[GFN1-xTB (tight binding)] ordered MoS1.5Se0.5 (P3m1, trigonal), uniaxial strain ∥ [1-100]: +1.5% (remark: doubtful: it relaxed to a cell whose proportions differ from the given one's by over 8%): volume = 18.6 Å³ per atom
[r²SCAN] iron pyrite (FeS2): bulk modulus K = 156 GPa; vs experiment: bulk modulus = 147.4 GPa (pyrite, adiabatic)
[B3LYP] InGaAlSb3 (Imm2, orthorhombic), biaxially strained by -2% in the (100) plane: theoretical band gap = 1.22 eV
[revPBE+D3(BJ)] ZnCl2, 2D sheet, biaxial strain ε∥ = -2%: EA = 2.87 eV
[optB86b-vdW] ordered Hf0.25Zr0.75O2 (Cmmm, orthorhombic): volume = 10.9 Å³ per atom
[LDA] Pb3P2As4Cl4 (P3m1, trigonal), pressurized to 4 GPa (remark: doubtful): DOS near EF (about ±0.4 eV) = 0.198 states/eV per atom
[PET-OMat-S (machine-learned potential)] GdBi (Fm-3m), +1.6% biaxial strain in the (111) plane, other dimensions held: strain-induced change in total energy = 4.976 meV per atom, average in-plane normal stress (+ tensile, − compressive) = 1.562 GPa
[PBEsol] ordered Zr0.5Hf0.5N (P4/mmm, tetragonal): DOS near EF (about ±0.2 eV) = 0.300 states/eV per atom, ⟨vF⟩ = 10.44 10⁵ m/s
[r²SCAN] Ga3AsSb2 (P3m1, trigonal): lattice constant a = 4.234 Å, c-axis lattice parameter = 10.37 Å, crystal density = 5.443 g/cm³, mean nearest-neighbour distance = 2.553 Å, minimum first-shell distance around As = 2.459 Å, maximum distance from As to its first-shell neighbors = 2.556 Å
[PBE] GaAl2Sb3 (P3m1, trigonal), pressurized to 4 GPa: theoretical band gap = 0.73 eV
[PBE] GeZnO2 (P-4m2, tetragonal), in the CdZnO2 lattice: mean nearest-neighbour distance = 2.074 Å, mean bond length between the Ge site and its 4 nearest neighbours = 2.208 Å
[LDA] rocksalt AlSb (Fm-3m, cubic): volume = 22.6 Å³ per atom; vs experiment: AlSb (F-43m): volume = 28.86 Å³/atom (diffraction)
[LDA] V2O4Se (C2/m, monoclinic), pressurized to 6 GPa: DOS near EF (about ±0.2 eV) = 0.670 states/eV per atom
[rVV10] ScVSe2Te2 (P-6m2, hexagonal): magnetization M = 0.19 μB/atom
[r²SCAN] LiPdGa2 (Fm-3m, cubic): volume = 14.3 Å³ per atom; vs experiment: volume = 13.87 Å³/atom (diffraction)
[PBE] Na2LiScF6 (Fm-3m, cubic) (remark: doubtful: it includes the strain energy of another functional's geometry): formation energy from the elements = -3.22 eV/atom
[PBEsol] SrMg2PAs (P4mm, tetragonal): CBM effective mass = 0.35 m₀
[PBE] SnGe (Fm-3m): volume = 24.3 Å³ per atom
[PBEsol+U] ordered Si0.5Ge0.5O2 (Cmmm, orthorhombic): VRH shear modulus G = 165.7 GPa, Hill-averaged Young's modulus = 412.4 GPa
[PBE+D3(BJ)] VSn2S6 (P-3m1, trigonal), uniaxial strain ∥ [11-20]: -2%: volume = 20.4 Å³ per atom
[rev-vdW-DF2] NbW2CN2 (Cm, monoclinic), biaxially strained by +1.5% in the (001) plane: volume = 10.7 Å³ per atom
[BLYP] ordered GaP0.8As0.2 (R3m, rhombohedral): theoretical smallest valence-to-conduction band gap at the same k-point = 1.293 eV; vs experiment: GaP0.8As0.2 (alloy, F-43m): smallest direct gap = 2.44 eV (polycrystal, 1e+17 carriers per cm³, 300 K, electroreflectance)
[r²SCAN] NiCu3 (Cmmm, orthorhombic), pressurized to 1.5 GPa: lattice constant a = 2.659 Å, b lattice parameter = 4.087 Å, c-axis lattice parameter = 8.190 Å, crystal density = 9.306 g/cm³, mean nearest-neighbour distance = 2.423 Å, minimum first-shell distance around Ni = 2.419 Å
[PBE+D3(BJ)] Al2AsBi (P-4m2): lowest optical phonon frequency at Γ (imaginary shown as negative) = 51.96 cm-1
[HSE06@PBE] ordered Ga0.5AlIn0.5O3 (R3, rhombohedral), shear strain of +2.25% between the [1-100] and [0001] directions: theoretical smallest valence-to-conduction band gap at the same k-point = 5.110 eV
[PBE] MgSnO3 (Cm, monoclinic): crystal density = 5.186 g/cm³, mean nearest-neighbour distance = 2.007 Å, lattice constant a = 12.99 Å, b lattice parameter = 3.214 Å, c-axis lattice parameter = 5.903 Å, conventional unit cell angle β = 96.82 deg
[PBEsol] θ-Al2O3 (C2/m, monoclinic), biaxially strained by -3% in the (001) plane: strain-induced change in total energy = 18.92 meV per atom, average in-plane normal stress (+ tensile, − compressive) = -10.02 GPa, hole effective mass mh* harmonically averaged over directions = 3.902 m₀
[PBEsol] Ba2TiSnO6 (Fm-3m, cubic) (remark: without LO-TO splitting): highest Γ-point phonon frequency = 751 cm-1
[PBE] Al3BN4 (P-43m, cubic): theoretical band gap = 3.36 eV
[PET-OMAD-S (machine-learned potential)] PdCu5 (C2/m, monoclinic): volume = 12.0 Å³ per atom
[MACE-MPA-0 (machine-learned potential)] ordered LiTa0.5Nb0.5S3 (Pmc2_1, orthorhombic): formation energy from the elements = -1.03 eV/atom
[r²SCAN] SiO2 (Pccn, orthorhombic), biaxially strained by +2% in the (100) plane: theoretical smallest valence-to-conduction band gap at the same k-point = 6.191 eV; vs experiment: unstrained SiO2 (P42/mnm): optical gap = 8.75 eV (single crystal, 290 K, optical absorption threshold)